{"formula": "K2ZnGeO4", "sg": "I-4", "case": "keeping the K2CdGeO4 lattice", "xc": "DFT (r2SCAN)", "remark": "without LO-TO splitting", "ω_max(Γ) [cm⁻¹]": 742, "experiment": "unstrained K2ZnGeO4 (Pca21): highest zone-centre phonon = 801.5 cm⁻¹ (powder, Raman)"}
{"formula": "Ga2Al3As5", "sg": "Cm", "case": "-2.4% axial strain in the [100] direction", "xc": "hybrid DFT (HSE06)", "lowest q = 0 optical phonon frequency ν_opt (minus sign if imaginary) [cm⁻¹]": 75.11}
{"formula": "Au2In2TeSe3", "sg": "P1", "xc": "DFT (r2SCAN)", "average bond length from Se to its 3 closest atoms [Å]": 2.634}
{"formula": "Zn2TiPbO6", "sg": "R3", "xc": "DFT (PBEsol)", "remark": "doubtful", "hole effective mass mh* harmonically averaged over directions [m_e]": 2.301}
{"formula": "Si4C3Ge", "sg": "Pmm2", "xc": "r2SCAN+SOC", "density of states N(E) averaged over approximately EF ± 0.2 eV [states/eV per atom]": 0.095}
{"formula": "antiperovskite Ca3SnO", "sg": "Pm-3m", "case": "+1.5% biaxial strain in the (111) plane", "xc": "B1WC", "theoretical Eg [eV]": 0.61}
{"formula": "WTiN", "sg": "C2/m", "xc": "DFT (PBEsol)", "formation energy per atom [eV/atom]": -0.83}
{"formula": "MgHfN2", "sg": "R-3m", "xc": "SCAN0", "atomic volume [Å³/atom]": 10.9}
{"formula": "Ga4As3Sb", "sg": "P3m1", "xc": "PET-OMat-S (machine-learned potential)", "atomic volume [Å³/atom]": 25.4}
{"formula": "InSb-IV", "sg": "Cmcm", "xc": "DFT (PBEsol)", "atomic volume [Å³/atom]": 27.0, "experiment": "InSb (F-43m): volume = 33.98 Å³/atom (diffraction)"}
{"formula": "TiRh2Al3", "sg": "P4/mmm", "xc": "DFT (r2SCAN)", "ρ0λ along c [10⁻¹⁶ Ω m²]": 18.36}
{"formula": "Na2InAsIBr5", "sg": "P1", "xc": "PET-MAD-S 1.6 (machine-learned potential)", "lowest q = 0 optical phonon frequency ν_opt (minus sign if imaginary) [cm⁻¹]": 30.38}
{"formula": "SrSc2Se4", "sg": "Fd-3m", "xc": "WC", "remark": "doubtful: it includes the strain energy of another functional's geometry", "formation energy per atom [eV/atom]": -1.79}
{"formula": "Mo4Rh", "sg": "R-3m", "xc": "DFT (PBEsol)", "ρ0λ along c [10⁻¹⁶ Ω m²]": 6.647, "VRH Poisson's ratio": 0.338, "polycrystalline longitudinal sound velocity [km/s]": 6.135, "speed of sound (shear waves, polycrystal) [km/s]": 3.035, "elastic Debye temperature θD [K]": 410.6}
{"formula": "Al3Ni2", "sg": "Immm", "case": "biaxially strained by +2% in the (100) plane", "xc": "BEEF-vdW", "atomic volume [Å³/atom]": 13.8}
{"formula": "TaNbN2", "sg": "Fmmm", "xc": "AM05", "atomic volume [Å³/atom]": 12.5}
{"formula": "YBiO2Se", "sg": "Cmcm", "xc": "DD-PBE0", "theoretical Eg [eV]": 2.27}
{"formula": "Sc6Co3IrSn2", "sg": "I4mm", "xc": "DFT (PBEsol)", "bulk modulus B [GPa]": 98}
{"formula": "Cs2RbBi3Te2SSe3", "sg": "P1", "xc": "DFT (r2SCAN)", "average high-frequency dielectric constant": 8.469, "static refractive index n(0) averaged over directions": 2.910}
{"formula": "Se4I4Br3Cl", "sg": "P1", "xc": "r2SCAN+D3(BJ)", "mass per unit volume [g/cm^3]": 4.124, "avg. NN distance rNN [Å]": 2.521, "a-axis lattice constant [Å]": 7.978, "unit-cell edge length b [Å]": 8.465, "lattice parameter c [Å]": 8.523, "average Cl nearest-neighbor distance [Å]": 2.790}
{"formula": "Al4TiO8", "sg": "C2/m", "xc": "DFT (r2SCAN)", "hole effective mass mh* harmonically averaged over directions [m_e]": 3.882}
{"formula": "RbAlSi", "sg": "P63/mmc", "case": "keeping the KAlSi lattice", "xc": "hybrid DFT (HSE06)", "theoretical min. direct gap [eV]": 0.981}
{"formula": "RbK3Na2As2", "sg": "P3m1", "xc": "DFT (r2SCAN)", "hole effective mass mh* harmonically averaged over directions [m_e]": 0.935}
{"formula": "SrAg2GaS4", "sg": "I-42m", "xc": "DFT (r2SCAN)", "density of states N(E) averaged over approximately EF ± 0.2 eV [states/eV per atom]": 0.351}
{"formula": "MoNi", "sg": "Pmma", "case": "strained +2.25% in shear between [001] and [100]", "xc": "hybrid DFT (HSE06)", "remark": "without LO-TO splitting", "ω_max(Γ) [cm⁻¹]": 259}
{"formula": "InAlPBi", "sg": "Pmc21", "xc": "DFT (PBEsol)", "remark": "without LO-TO splitting", "ω_max(Γ) [cm⁻¹]": 370}
{"formula": "EuOH", "sg": "R-3m", "case": "biaxially strained by -4.5% in the (0001) plane", "xc": "DFT (PBEsol)", "a-axis lattice constant [Å]": 3.645, "lattice parameter c [Å]": 19.44, "mass per unit volume [g/cm^3]": 7.528, "avg. NN distance rNN [Å]": 2.247, "shortest O–neighbor distance in the first coordination shell [Å]": 2.194, "distance from O to its farthest first-shell neighbor [Å]": 2.415}
{"formula": "SrSc2ZrO6", "sg": "P-3m1", "xc": "DFT (LDA)", "electron effective mass [m_e]": 1.05}
{"formula": "HfTiMoNi", "sg": "F-43m", "xc": "r2SCAN+rVV10", "atomic volume [Å³/atom]": 15.5}
{"formula": "Ti6O", "sg": "P-31m", "case": "-2% axial strain in the [11-20] direction", "xc": "GFN1-xTB (tight binding)", "lowest q = 0 optical phonon frequency ν_opt (minus sign if imaginary) [cm⁻¹]": 155.5}
{"formula": "RbYS2", "sg": "P63/mmc", "xc": "hybrid DFT (HSE06)", "lowest q = 0 optical phonon frequency ν_opt (minus sign if imaginary) [cm⁻¹]": 45.18}
{"formula": "NaLiS", "sg": "P4/nmm", "xc": "hybrid DFT (HSE06)", "atomic volume [Å³/atom]": 17.5}